formula	symmetry	functional	V/N [Å³ per atom]	experiment
(NH4)2AlB5O10·4H2O	C2221	r2SCAN	9	volume 9.12 Å³/atom (293 K, diffraction)
Rb<sub>2</sub>Np<sub>3</sub>O<sub>8</sub>(TeO<sub>3</sub>)<sub>2</sub>	P-1	r2SCAN	18	-
Ra2Cu(OH)6	P21/c, no. 14	r2SCAN+U	12	-
Pa<sub>2</sub>Pu<sub>3</sub>ZrN<sub>6</sub>	C2/m	r2SCAN	15	-
LaSCl	P4/nmm	r2SCAN+rVV10	27	LaSCl (Pbcm): volume 28.01 Å³/atom (diffraction)
Ra<sub>2</sub>EuTeO<sub>6</sub>	Fm-3m	r2SCAN	16	-
V<sub>3</sub>MnAl<sub>2</sub>	P4mm	r2SCAN	14	-
ordered Rb<sub>0.5</sub>K<sub>0.5</sub>NpCl<sub>4</sub>	P-1	r2SCAN+rVV10	29	-